Calculated properties

Crystal; Space group; Case; Method; Result; measured
elpasolite Rb2KNiF6; -; neutral missing K atom (V_K), 40-atom cell; HISS; "net spin moment of the cell 3 μB; largest spin moment on one atom 0.864 μB"; -
InBi; I4/m; -; r²SCAN; volume 30.3 Å³/atom; InBi (P4/nmm): volume 29.88 Å³/atom (diffraction)